At the DD-r²SCANH level, Hf2Ni2AlAs (I-42d) shows a theoretical lowest direct bandgap of 0.855 eV.
According to BEEF-vdW, SnGe₁₂Si (R3m) (remark: doubtful: it includes the strain energy of another functional's geometry) has an enthalpy of formation of 0.05 eV per atom.
According to r²SCAN+D3(BJ), TiPtS2Se2 (P-3m1) has a V/N of 20.3 Å3/atom.
According to PBEsol, AgC₂N₃ (Pnma) has an enthalpy of formation of 0.40 eV per atom.
According to PBEsol, HfCoGa₂ (Cmcm) (-1% biaxial strain in the (100) plane) has an electronic density of states near the Fermi level (within about 0.2 eV) of 0.459 states/eV per atom, an elastic strain energy of 2.175 meV/atom and a mean in-plane stress σ_∥ (positive = tensile) of -2.380 GPa.
At the SevenNet-l3i5 (machine-learned potential) level, PbCdS₂ (P3m1) (at 2 GPa) shows a V/N of 29.4 Å3/atom.
At the r²SCAN level, Ru₃CuGa₄ (R3̄m) (at 4 GPa) shows a unit-cell edge length a of 4.212 angstrom, a c lattice constant of 20.55 angstrom, a D_calc of 10.19 g/cm³, a mean distance to the closest neighbouring atom of 2.536 angstrom, a minimum first-shell distance around Ga of 2.510 angstrom and a maximum first-shell bond length around gallium of 2.967 angstrom.
According to r²SCAN, LiScPb₂O₆ (P3̄1m) has an enthalpy of formation of -1.80 eV per atom.
At the HSE06+D3(BJ) level, Ta₂Re₂S₅Te₃ (P3m1) shows an electronic density of states near the Fermi level (within about 0.4 eV) of 0.550 states/eV per atom.
At the rev-vdW-DF2 level, TaPt₄S₇Se₃ (P3m1) shows a V/N of 19.6 Å3/atom.
At the PBEsol level, LaKSeTe (R3m) shows a Hill shear modulus of 17.76 GPa, a Young's modulus (Voigt–Reuss–Hill average) of 44.58 GPa, a C11 of 60.67 GPa, a C12 of 18.35 GPa and a C13 of 19.07 GPa.
At the SevenNet-l3i5 (machine-learned potential) level, RuZr₅N₅ (C2/m) (+1.5% uniaxial strain along [100]) shows an elastic strain energy of 2.043 meV/atom and a σ_uniaxial (tensile > 0) of 3.254 GPa.
At the r²SCAN level, TiIrCu₄ (F4̄3m) (+1.2% biaxial strain in the (001) plane) shows an electronic density of states near the Fermi level (within about 0.2 eV) of 0.780 states/eV per atom and a mean in-plane stress σ_∥ (positive = tensile) of 3.860 GPa.
According to HSE06+D3(BJ), C2H3AgClN (P21/m) has a theoretical lowest direct bandgap of 4.385 eV and a median ħω of optical transitions of 9.886 eV.
According to PET-MAD-S 1.6 (machine-learned potential), HfTi3Si2Ge2 (Pm) has a lowest optical-branch frequency at the BZ center (negative for an imaginary mode) of 111.3 1/cm.
According to PBEsol, Pb₂ErSbO₆ (Fm3̄m) has an enthalpy of formation of -1.84 eV per atom.
According to r²SCAN, Pd2Si (P-62m) (+0.75% uniaxial strain along [11-20]) has a unit-cell edge length a of 6.475 angstrom, a c lattice constant of 3.483 angstrom, a D_calc of 9.447 g/cm³, a mean distance to the closest neighbouring atom of 2.463 angstrom, a minimum first-shell distance around Pd of 2.413 angstrom and a maximum first-shell bond length around palladium of 2.851 angstrom. In experiments on unstrained Pd2Si (Fe2P type, P-62m), a = 6.493 Å and the density is 9.589 g/cm³ (X-ray density).
According to HSE06, Ti₄PdPtNi₂Si₄ (Pm) has a V/N of 15.3 Å3/atom.
According to PET-MAD-S 1.6 (machine-learned potential), Ti2TaIr (P4/mmm) has a lowest optical-branch frequency at the BZ center (negative for an imaginary mode) of 113.7 1/cm.
At the r²SCAN+rVV10 level, TaWMo2Se8 (P-6m2) (+3% biaxial strain in the (0001) plane, other dimensions held) shows a mean distance to the closest neighbouring atom of 2.573 angstrom, a minimum first-shell distance around Mo of 2.563 angstrom and a maximum first-shell bond length around molybdenum of 2.565 angstrom.
At the v2-sregTM level, Mn₄NiAl₅ (P4/mmm) (+2% biaxial strain in the (100) plane) shows a magnetic moment per atom of 1.00 μB/atom. In experiments on unstrained Ni0.2Mn0.8Al (alloy, Pm-3m), the saturation moment per atom is 0.62 μB (4 K, vibrating sample magnetometry).
At the LDA level, La₆InSn₂ (P6̄2m) (remark: doubtful: it includes the strain energy of another functional's geometry) shows an enthalpy of formation of -0.52 eV per atom.
According to PBEsol, CrAu₅ (Cmmm) (-2.4% uniaxial strain along [010]) has a unit-cell edge length a of 4.123 angstrom, a lattice parameter b of 11.97 angstrom, a c lattice constant of 4.095 angstrom, a D_calc of 17.04 g/cm³, a mean distance to the closest neighbouring atom of 2.833 angstrom and a minimum first-shell distance around Au of 2.830 angstrom.
At the r²SCAN level, β-WB shows a unit-cell edge length a of 3.161 angstrom, a lattice parameter b of 8.450 angstrom, a c lattice constant of 3.098 angstrom, a D_calc of 15.62 g/cm³, a mean distance to the closest neighbouring atom of 2.094 angstrom and a minimum first-shell distance around W of 2.322 angstrom. Experimentally, it has a = 3.135, b = 8.454, c = 3.066 Å (on the paper's own axes) and a density of 16 g/cm³ (β).
According to r²SCAN+D3(BJ)-ATM, C₂₀H₈O₂ (P2₁/c) (remark: doubtful) has a direction-averaged hole mass m_h (harmonic mean) of 2.786 m_0.
At the r²SCAN level, KAgHgS2 (C2/m) (+1.5% biaxial strain in the (010) plane) shows a conduction-band effective mass of 0.23 m_0.
At the HSE06 level, TiV₂Mo (Immm) shows a lowest optical-branch frequency at the BZ center (negative for an imaginary mode) of 175.0 1/cm.
According to HSE12, La₂TiN₂Se₂ (I4/mmm) (on the lattice of La2ZrN2Se2) has a theoretical lowest direct bandgap of 1.213 eV.
At the r²SCAN level, BeZn3SSe3 (Cm) shows an average distance from the Be site to its 4 nearest neighbors of 2.256 angstrom.
At the PBEsol level, HfMoSn₂S₈ (C2/m) (+1.6% biaxial strain in the (001) plane) shows an electronic density of states near the Fermi level (within about 0.4 eV) of 0.462 states/eV per atom, an elastic strain energy of 2.817 meV/atom and a mean in-plane stress σ_∥ (positive = tensile) of 1.301 GPa.
According to rVV10, C₈H₈N₂O₂ (C2/c) (at 3 GPa) has a conduction-band effective mass of 1.56 m_0.
At the r²SCAN+rVV10 level, Ag₂SrCaMg₂Si₂N₆ (C2) shows a theoretical bandgap energy of 1.69 eV.